Computed values

Formula  Symmetry  Case  Method  Remark  Result  expt.
HfZr2S3Se3  P3m1  -  GW (G0W0@PBEsol)  -  calculated smallest direct gap 2.176 eV  -
ScInGa₂N₄  P2/m, monoclinic  +1% uniaxial strain along [001]  GGA-PBEsol  -  volume 10.7 Å³/atom  -
IrRuNi2Si2  P4mm  -  r²SCAN  -  lattice constant a 3.494 Å; mean distance from Ir to its 13 nearest neighbours 2.747 Å  -
Ta₂ZrCN₂  P3m1, trigonal  -  HSE06  -  density of states within about 0.2 eV of the Fermi level 0.320 states/eV per atom; shear modulus (Hill average) 172.5 GPa; Young's modulus (Hill average) 438.6 GPa; elastic constant C11 536.9 GPa; elastic constant C12 181.7 GPa; elastic constant C13 239.5 GPa  -
Ca₂RhNiZn  Imm2, orthorhombic  -  GGA-PBEsol  -  volume 19.0 Å³/atom  -
MoSi2-type Ti₂Pd  -  -  rev-vdW-DF2  without LO-TO splitting  top optical phonon 312 cm-1  -
chalcopyrite CdGeP2  I-42d  -  LDA  -  energy of formation -0.10 eV/atom  formation enthalpy -0.252 eV/atom
NiIr₃Co₄  C222, orthorhombic  -  PBEsol+DMFT  -  largest lasting moment of a d shell in the paramagnet 0.653 μB; largest instantaneous moment of a d shell 1.612 μB; mass enhancement of the quasiparticles 1.792  -
B₆P₂AsSb₃  P3m1, trigonal  -  GGA-PBEsol  -  lowest optical phonon at the zone centre (negative if imaginary) 62.98 cm⁻¹  -
Ta₃NiPt  Fmm2, orthorhombic  -  GGA-PBEsol  doubtful: it relaxed to a cell whose proportions differ from the given one's by over 8%  volume 15.7 Å³/atom  -
HfCuSi₂  P4/nmm, tetragonal  +1.2% biaxial strain in the (001) plane  r2SCAN+SOC  -  density of states within about 0.2 eV of the Fermi level 0.391 states/eV per atom; energy relative to the unstrained cell 3.336 meV/atom; mean in-plane stress, positive in tension 2.829 GPa  -
Cd3ZnSeTe3  Pmm2  -  OFR2  -  mean electron mass 0.08 m_e  -
BaGa₃Al  I4mm, tetragonal  -  HSE06  doubtful: it includes the strain energy of another functional's geometry  energy of formation -0.44 eV/atom  -
titanium dioxide(B)  C2/m, monoclinic  +1% uniaxial strain along [001]  r²SCAN  without LO-TO splitting  top optical phonon 844 cm-1  TiO2 (C2/m): highest zone-centre phonon 857 cm⁻¹ (nanostructure, Raman spectroscopy)
ordered Sn₀.₅Ge₀.₅S₂  I4̄, tetragonal  -  LDA  doubtful: it relaxed to a cell whose proportions differ from the given one's by over 8%  energy of formation -0.40 eV/atom  -
Be₂SbN₃  Cmc2₁, orthorhombic  -  r²SCAN  -  volume 9.7 Å³/atom  -